{"compound": "intermetallic NbV2In", "space_group": "Ama2, No. 40", "system": "under biaxial strain of +0.75% in the (001) plane", "method": "DFT-PBE", "cell length a [Å]": 5.110, "cell length b [Å]": 6.914, "c-axis length [Å]": 7.616, "mass density [g/cm3]": 7.642, "average nearest-neighbor distance ⟨dNN⟩ [Å]": 2.630, "shortest bond length from Nb to its first coordination sphere [Å]": 2.589}
{"compound": "Cd1 Hg1 S1 Te1", "space_group": "R3m, No. 160", "system": "under biaxial strain of +0.75% in the (10-10) plane", "method": "DFT-PBEsol", "cell length a [Å]": 4.339, "c-axis length [Å]": 21.62, "mass density [g/cm3]": 6.627, "average nearest-neighbor distance ⟨dNN⟩ [Å]": 2.616, "shortest bond length from Te to its first coordination sphere [Å]": 2.767, "longest Te–X distance (X = first-shell neighbor) [Å]": 2.821}
{"compound": "body-centered cubic Li", "method": "RPBE", "C44 [GPa]": 10.76, "Hill-averaged Poisson ratio": 0.354, "measured": "C44 8.78 GPa (bcc, single crystal, 298 K), Poisson's ratio 0.36 (bcc, polycrystal, derived from measured elastic moduli)"}
{"compound": "TiO2 (titanium oxide)", "space_group": "P6222, No. 180", "method": "DFT-PBE", "volume per atom [Å³ per atom]": 20.2, "measured": "TiO2 (P42/mnm): volume 10.40 Å³/atom (diffraction)"}